Simulation summary

At the PBE+U level, AgCrO4Sc [Imma] shows a lattice parameter along the a axis of 6.116 Å, a b lattice parameter of 6.595 Å and a unit cell dimension c of 8.637 Å. At the DFT (r2SCAN) level, HfZrN2 [P4/mmm] shows a volume of 11.8 Å³/atom. According to DFT-PBE, CoNiRu2Si8 [Cm] (+2% uniaxial strain along [010], other dimensions held) has a near-Fermi-level density of states (DOS, window half-width ≈ 0.4 eV) of 0.328 states/eV per atom. At the rSCAN level, BaLu2Ti [P-6m2] (on the lattice of BaLu2Zr) shows a near-Fermi-level density of states (DOS, window half-width ≈ 0.2 eV) of 1.135 states/eV per atom and a mean magnitude of the group velocity on the Fermi surface of 2.803 10⁵ m/s. At the DFT-PBEsol level, rock-salt HfC [Fm-3m] shows a volume of 12.3 Å³/atom. According to PET-MAD-S 1.6+D3(BJ) (machine-learned potential), chalcopyrite CdGeP2 (+1.5% uniaxial strain along [100]) has a strain energy per atom of 0.977 meV/atom and a uniaxial stress (tension positive) of 0.985 GPa. At the MACE-MPA-0 (machine-learned potential) level, Ag7CuNi4Sn4 [Pm] (-1% biaxial strain in the (010) plane) shows a strain energy per atom of 0.990 meV/atom and an average in-plane stress (tensile positive) of -0.968 GPa. According to DFT-PBEsol, AgIr3Pt [R3m] (on the lattice of PtAgCu3) has a near-Fermi-level density of states (DOS, window half-width ≈ 0.2 eV) of 0.982 states/eV per atom. According to PET-OMAD-S (machine-learned potential), TlSe-type InTe2Tl has a ΔHf of -0.33 eV/atom. As measured, AlGa3N4 (alloy, P63mc) has a band gap of 3.95 eV (film, 106 nm, 300 K, spectroscopic ellipsometry). At the HSE06@PBE level, AlGa3N4 [Pm] (-2% biaxial strain in the (001) plane) shows a computed direct band gap of 3.910 eV. At the DFT-PBEsol level, δ′-Ti2N [I41/amd] (+1.5% biaxial strain in the (001) plane) shows a perpendicular strain ε⊥ along the (001) normal of -0.911 %. At the DFT-PBEsol level, Ba3Sn2 [P43212] (remark: doubtful: it includes the strain energy of another functional's geometry) shows a ΔHf of -0.71 eV/atom. According to DFT (LDA), TiYAl2O6 [P-3m1] (remark: doubtful: the average over energy may be far from the value at the Fermi level itself, and can even change the other way) has a near-Fermi-level density of states (DOS, window half-width ≈ 0.2 eV) of 0.327 states/eV per atom. According to GFN1-xTB (tight binding), AsGa5P4 [I-4] has a lowest zone-center optical phonon frequency (negative if imaginary) of 89.53 cm^-1. As measured, O2Si (phase not stated) has a band gap of 9.0 eV (300 K). According to HSE06@PBE, O2Si [P6222] has a computed energy gap of 7.53 eV. At the PET-OMAD-S (machine-learned potential) level, NbRu4Ta2Ti [Cmmm] (remark: without LO-TO splitting) shows a highest optical phonon frequency at Γ of 253 cm^-1.